Calculated properties

Na2Ti4O9 (C2/m), double counting: following, bands: r2scan, kelvin: 600 by r2SCAN+DMFT at 600 K with no U on the anions, paramagnetic => largest long-time local moment (z component, paramagnetic DMFT) 0.04 μB, largest instantaneous local magnetic moment along one axis from DMFT 1.28 μB
InPS4 (I-4) by HSE06 hybrid DFT => E_f -0.46 eV atom⁻¹
monoclinic VReOF5·4H2O (P21, monoclinic) by r2SCAN+U+rVV10 => magnetic moment per atom 0.00 Bohr magnetons per atom
Y3Ni (Pnma) by r2SCAN+DMFT at 600 K with a fixed double counting, paramagnetic => DMFT gap in the paramagnetic phase 0.0 eV, effective mass enhancement from dynamical mean-field theory 1.02, Sommerfeld coefficient γ per formula unit from DMFT 8.6 mJ/(mol K²), largest instantaneous local magnetic moment along one axis from DMFT 0.99 μB, largest long-time local moment (z component, paramagnetic DMFT) 0.00 μB [experimental value: band gap = 0 eV (metallic, no gap)]
CdGaSbTe (Pmn21) by HSE06 hybrid DFT => atomic volume 31.9 Å^3/atom
tetragonal AgAl3As2Se2 (P-4m2, tetragonal) by derived from G0W0@HSE06 => band gap increase from HSE06 to G0W0 0.55 eV
Pr2C2Te (C2/c) by r2SCAN meta-GGA => atomic volume 23.1 Å^3/atom
orthorhombic (SeOF3)(AsF6) (Pnma, orthorhombic) by diffusion Monte Carlo on cohesion (with LDA's fixed nodes) => DMC cohesive energy 3.13 eV atom⁻¹
α-PbO2-type calcium chloride by diffusion Monte Carlo on cohesion (with LDA's fixed nodes, against r2SCAN) => cohesive energy correction ΔE_coh from diffusion quantum Monte Carlo -0.05 eV atom⁻¹
tetragonal Ca3Al2O6 (tricalcium aluminate) (I4/mmm, tetragonal) by AFQMC on cohesion (with the RPA's size correction) => cohesive energy from auxiliary-field quantum Monte Carlo 5.89 eV atom⁻¹, relative correlation contribution to the cohesive energy 31 %
MgTaOs2 (Fm-3m) by the RPA on a reaction (on r2SCAN's orbitals, with some energies from r2SCAN) (remark: from its rivals) => exothermicity of N2 uptake (RPA) 4.31 eV per molecule
rhombohedral Sc5Hf3N8 (R-3m, rhombohedral) by r2SCAN meta-GGA => theoretical density 7.92 g/cm³, E_compound − E_competing phases -7 meV atom⁻¹, cohesive energy per atom 7.00 eV atom⁻¹, D(E_F) 0.20 per eV per atom